[HSE06] CsHgSbSe3 (space group Cmc21): computed least direct gap = 1.84 eV; vs lab value: CsHgSbSe3 (Cmcm): band gap 1.6 eV (powder, diffuse reflectance)
[HSE06] CuSe2Cl (space group P21/c, no. 14): computed least direct gap = 1.64 eV; vs lab value: band gap 1.45 eV
[HSE06] Nb3SbS6 (space group P63/mcm): computed least direct gap = 0.75 eV
[HSE06] BaZrN2 (space group R-3m, no. 166): computed least direct gap = 0.81 eV; vs lab value: BaZrN2 (P4/nmm): smallest direct gap 1.99 eV (298 K, diffuse reflectance)